Ba5Al5Sn (P-6m2): calculated and measured properties

Lattice constant c: calculated: r²SCAN 11.25 Å | experiment: 11.09 Å (diffraction)
Lattice constant a: calculated: r²SCAN 6.064 Å | experiment: 6.051 Å (diffraction)